First-principles data

Compound & Space group & System & Method & Remark & Mean atomic volume [Å³ per atom] & experimental value \\
\hline
orthorhombic Cu2GaInO4 & Pnnm & - & BLYP & - & 13.5 & - \\
rhombohedral AgCu2Sn & R3m & at 8 GPa & DFT-PBEsol & - & 14.6 & - \\
CoPtNi2Al4 & I4/mmm & -1.5% biaxial strain in the (001) plane & DFT-PBE & - & 12.7 & - \\
orthorhombic Al2InN4Sc & Imma & Imma order with 46% unlike pairs & SevenNet-l3i5 (machine-learned potential) & - & 10.3 & - \\
Ge3Si3N8 & C2 & - & PET-OMat-S (machine-learned potential) & - & 10.7 & - \\
tetragonal Mg2O3Zn & I4/mmm & -0.75% biaxial strain in the (001) plane & rigid-ion Morse (force field) & - & 9.3 & - \\
SnGeScSb3Te8 & Pm & - & DFT-PBE & - & 32.2 & - \\
tetragonal AlAs2Ga2Sb & I-4m2 & +1% biaxial strain in the (001) plane & DFT-PBE & - & 26.0 & - \\
rhombohedral AgAu4La2Pb & R-3m & - & PW91 & - & 23.2 & - \\
orthorhombic ordered Hf0.25Ti0.75Si & Pmmm & +4.5% biaxial strain in the (001) plane & DFT-r2SCAN & - & 15.9 & - \\
orthorhombic As3Ga2In4Sb3 & Amm2 & at 6 GPa & DFT-PBEsol & - & 21.6 & - \\
ErS & F-43m & -0.75% biaxial strain in the (001) plane & PET-OMat-S (machine-learned potential) & - & 27.7 & unstrained ErS (Fm-3m): volume = 20.15 Å³/atom (diffraction) \\
hexagonal HgLa2 & P63/mmc & - & PET-OMAD-S (machine-learned potential) & doubtful: it relaxed to a cell whose proportions differ from the given one's by over 8% & 29.8 & - \\
hexagonal ordered W0.5Mo0.5S2 & P-6m2 & +1% uniaxial strain along [0001] & rev-vdW-DF2 & - & 18.1 & - \\
orthorhombic perovskite AlO3Sc & - & +3% uniaxial strain along [001] & DFT-PBEsol & - & 9.4 & unstrained AlO3Sc (Pnma): volume = 9.30 Å³/atom (293 K, diffraction) \\
orthorhombic Si2TiW & Pmc21 & -2% uniaxial strain along [001] & MACE-MPA-0 (machine-learned potential) & doubtful: it relaxed to a cell whose proportions differ from the given one's by over 8% & 14.1 & - \\
monoclinic ordered Sn0.25Si0.75O2 & C2/m & C2/m order & rigid-ion Morse (force field) & - & 9.2 & - \\
tetragonal AlBa2O6Ta & P4/mmm & - & SevenNet-l3i5+D3(BJ) (machine-learned potential) & - & 13.0 & - \\
C15 LaNi2 & Fd-3m & - & DFT-r2SCAN & - & 16.3 & volume = 15.86 Å³/atom (diffraction) \\
monoclinic HfPtSe4 & C2/m & -2.4% biaxial strain in the (100) plane & rev-vdW-DF2 & - & 22.8 & - \\
forsterite (Mg2O4Si) & - & -1.6% uniaxial strain along [100] & rigid-ion Morse (force field) & - & 10.5 & unstrained Mg2O4Si (Pnma): volume = 10.37 Å³/atom (298 K, diffraction) \\
tetragonal GaNbO6Sr2 & P4/mmm & - & DFT (LDA) & - & 12.1 & - \\
orthorhombic BiO4Se2Y3 & Amm2 & +0.5% biaxial strain in the (010) plane & DFT-PBEsol & - & 17.5 & - \\
trigonal MoNiP2 & P-3m1 & - & MACE-MPA-0 (machine-learned potential) & - & 13.3 & - \\
MnP-type GeNi & - & - & DFT-PBEsol & - & 13.1 & volume = 13.40 Å³/atom (diffraction) \\
monoclinic ordered Zr0.25Ti0.75O2 & Cm & - & SevenNet-l3i5 (machine-learned potential) & - & 12.6 & - \\
RbKRe4As4 & C2/m & +1% biaxial strain in the (010) plane & SevenNet-0 (machine-learned potential) & doubtful: it relaxed to a cell whose proportions differ from the given one's by over 8% & 24.0 & - \\
Au & Im-3m & - & SCAN & - & 17.0 & Au (Fm-3m): volume = 16.96 Å³/atom (diffraction) \\
trigonal CrLiS2 & P-3m1 & - & vdW-DF-cx & not the ground state & 15.6 & volume = 15.57 Å³/atom (diffraction) \\
orthorhombic O9Pb3Ti2Zr & Cmm2 & - & SevenNet-0 (machine-learned potential) & - & 14.2 & - \\
rock-salt TeZn & - & - & DFT-r2SCAN & - & 23.4 & TeZn (F-43m): volume = 28.08 Å³/atom (diffraction) \\
rhombohedral GaLaO3 & R-3c & - & r2SCAN+D4 & - & 11.7 & volume = 11.91 Å³/atom (diffraction) \\